With r²SCAN, we obtain for tetragonal intermetallic RuCu$_2$Al$_6$ (#139) (at a pressure of 3 GPa) a theoretical VBM–CBM gap of 0.00 eV.
Calculations on L12 TiZn$_3$ with PET-OMAD-S (machine-learned potential) yield a longitudinal acoustic velocity (polycrystalline average) of 4.719 km s⁻¹, an aggregate shear-wave velocity V$_S$ of 2.639 km s⁻¹ and an elastic-constant Debye temperature T$_D$ of 360.3 K.
Calculations on Ti2PdZn (P4/mmm) (-2% biaxial strain in the (001) plane) with GGA-PBEsol yield an average volume per atom of 15.0 Å³/atom.
Calculations on orthorhombic TaMo$_3$As$_4$ (tantalum molybdenum arsenide) (#25) with GGA-PBEsol yield a DOS near E$_F$ (about ±0.4 eV) of 0.505 states/eV per atom.
In experiments on PtGe (Pnma), the volume is 16.14 Å³/atom (diffraction). With GGA-PBE, we obtain for PtGe (P213) an average volume per atom of 16.8 Å³/atom.
Experimentally, AlH3 (R-3c) has a = 4.449, c = 11.804 Å (α) and a density of 1.48 g/cm³. With GGA-PBE, we obtain for alpha-AlH$_3$ a lattice parameter c of 11.85 Å, a density of 1.445 g/cm3, a mean NN distance of 1.725 Å, a minimum first-shell distance around Al of 1.725 Å and a longest Al–neighbour distance in the first coordination sphere of 1.725 Å.
With SevenNet-0 (machine-learned potential), we obtain for orthorhombic intermetallic Fe$_5$Co$_3$ (#65) (+0.75% (001) biaxial strain) (remark: doubtful: it relaxed to a cell whose proportions differ from the given one's by over 8%) an average volume per atom of 11.4 Å³/atom.
With GGA-PBE, we obtain for tetragonal Mn$_4$CoB$_2$Si (#140) a max. atomic spin moment m$_s$ of 2.190 μ_B.
Calculations on orthorhombic Ge$_2$SSe (#38) with rVV10 yield an electron effective mass m* of 0.26 m_0.
With GGA-PBE, we obtain for half-Heusler ZrPdSn (-1.5% (111) biaxial strain) a theoretical minimum direct band gap of 0.917 eV.
With GGA-PBEsol, we obtain for face-centered cubic Cu a DOS at the Fermi level of 0.312 states/eV per atom and an average Fermi velocity of 10.70 10⁵ m/s.
With PET-OMat-S (machine-learned potential), we obtain for orthorhombic In$_2$GaAs$_3$ (indium gallium arsenide) (#44) an elastic-constant Debye temperature T$_D$ of 251.3 K.
With LAK, we obtain for cubic BaSrZrHfO$_6$ (#216) (remark: doubtful) a hole eff. mass (directional harmonic avg.) of 1.304 m_0.
With DFT-LDA, we obtain for antiperovskite Sc$_3$BPb (shear strain of +1.5% between the [110] and [001] directions) a DOS near E$_F$ (about ±0.2 eV) of 0.280 states/eV per atom, an energy relative to the unstrained structure of 0.877 meV/atom and a τ$_{shear}$ of 0.979 GPa.
With DFT-LDA, we obtain for Ba2SnTiO6 (Fm-3m) a theoretical VBM–CBM gap of 2.61 eV.
With PET-OMat-S (machine-learned potential), we obtain for ZrTi3O8 (P-4m2) (+0.75% uniaxial strain along [110]) an energy relative to the unstrained structure of 0.315 meV/atom and a σ (uniaxial, tension positive) of 1.080 GPa.